With PBEsol, we obtain for CuAgCdGeSe2Te2 (P1) a volume of 26.7 Å³/atom.
With SevenNet-l3i5+D3(BJ) (machine-learned potential), we obtain for AlGeNO₂ (Imma) a volume of 9.4 Å³/atom.
Calculations on LaAu₂GeSb (P4/nmm) with WC yield a volume of 23.0 Å³/atom.
With PBEsol, we obtain for YPd₂ (Fd3̄m) (remark: doubtful: two programs disagree under PBEsol) a volume of 18.2 Å³/atom.
In experiments on C4H5ClN2O4 (P21/c) at ambient pressure, the volume is 10.63 Å³/atom (294 K, diffraction). With r2SCAN+D3(BJ), we obtain for C₄H₅ClN₂O₄ (P2₁/c) (at 1.5 gigapascals) a volume of 9.3 Å³/atom.
Calculations on cubic perovskite BaMoO₃ (Pm3̄m) with HSE06 yield a volume of 12.9 Å³/atom.
With LDA, we obtain for AuRhO₂ (P6₃/mmc) a volume of 12.2 Å³/atom.
Calculations on Hf₃Si₃N₈ (R3) (biaxially strained by +1.5% in the (0001) plane) with MS2 yield a volume of 11.7 Å³/atom.
With r2SCAN, we obtain for LiScNiSi (F4̄3m) a volume of 13.1 Å³/atom.
Calculations on BaVF₆ (R3̄m) with ωB97X yield a volume of 14.2 Å³/atom.
With r2SCAN, we obtain for YPd6Sb (P4/mmm) (-2.4% uniaxial strain along [001]) a volume of 16.6 Å³/atom.
In experiments on WPO5 (Pna21), the volume is 13.67 Å³/atom (diffraction). With PBEsol, we obtain for WPO₅ (C2/c) a volume of 13.0 Å³/atom.
When BiF3 (Fm-3m) at ambient pressure is measured, the volume is 12.10 Å³/atom (295 K, diffraction). Calculations on bismuth(III) fluoride (P6₃/mmc) (at 2.5 gigapascals) with PET-OMAD-S (machine-learned potential) yield a volume of 12.6 Å³/atom.
Calculations on Hg₃ZnSTeSe₂ (Amm2) with PBEsol yield a volume of 27.7 Å³/atom.
Calculations on HfZr₂PtAu₂Al₃ (Amm2) (biaxially strained by -3% in the (001) plane) with SevenNet-0 (machine-learned potential) yield a volume of 18.4 Å³/atom.
Experimentally, RbCr5S8 (C2/m) has a volume of 18.40 Å³/atom (diffraction). Calculations on RbCr₅S₈ (C2/m) with PBEsol yield a volume of 18.1 Å³/atom.
With HSE06, we obtain for Ca4H6BrCl (C2/m) (+1.5% uniaxial strain along [010]) a volume of 14.8 Å³/atom.
With r2SCAN, we obtain for MgPd₃Cu₂ (P3̄m1) (biaxially strained by +1.5% in the (101̄0) plane) a volume of 14.1 Å³/atom.
Calculations on Pb₄CdSe₅ (R3̄m) with GFN1-xTB (tight binding) yield a volume of 25.8 Å³/atom.
Calculations on ZrTiMn₂Co₂ (P4̄m2) with PBEsol yield a volume of 12.8 Å³/atom.
In the lab, unstrained TiC (Fm-3m) shows a volume of 10.13 Å³/atom (diffraction). With TM, we obtain for rock-salt titanium(IV) carbide (Fm3̄m) (ε_[110] = -0.5%, uniaxial) a volume of 10.1 Å³/atom.
Calculations on pyrochlore Lu2V2O7 (Fd-3m) (at 4 GPa) with r2SCAN yield a volume of 10.9 Å³/atom.
Calculations on TaCo4Au (F-43m) with r2SCAN (remark: doubtful) yield a volume of 12.8 Å³/atom.
Calculations on Rh₄Cu₂In₂BC (I4/mmm) with r2SCAN yield a volume of 13.4 Å³/atom.
Calculations on VMnCoNi (Pmmm) with SevenNet-0 (machine-learned potential) (remark: doubtful: it relaxed to a cell whose proportions differ from the given one's by over 8%) yield a volume of 11.5 Å³/atom.
Calculations on GeMn2F6 (P-31m) with r2SCAN yield a volume of 13.7 Å³/atom.
In experiments on CO2 (Pa-3) at ambient pressure, the volume is 14.82 Å³/atom (150 K, diffraction). With PET-MAD-S 1.6+D3(BJ) (machine-learned potential), we obtain for carbon dioxide (P4₂/mnm) (at 0.5 gigapascals) a volume of 13.5 Å³/atom.
Calculations on Nb₂In (Cmcm) with r2SCAN yield a volume of 19.1 Å³/atom.
With LDA, we obtain for CaCdO₂ (P4/nmm) a volume of 12.8 Å³/atom.
Experiment gives C28H16S2 (P21/c) at ambient pressure a volume of 10.14 Å³/atom (113 K, diffraction). With rVV10, we obtain for C₂₈H₁₆S₂ (P2₁/c) (at 3 gigapascals) a volume of 8.7 Å³/atom.
Calculations on ordered Ge₀.₅Si₀.₅O₂ (I4₁md) with r2SCAN yield a volume of 8.5 Å³/atom.
With GFN1-xTB (tight binding), we obtain for ordered Zr₀.₂₅Ti₀.₇₅Se₃ (Cm) (ε_[100] = +0.5%, uniaxial) a volume of 19.0 Å³/atom.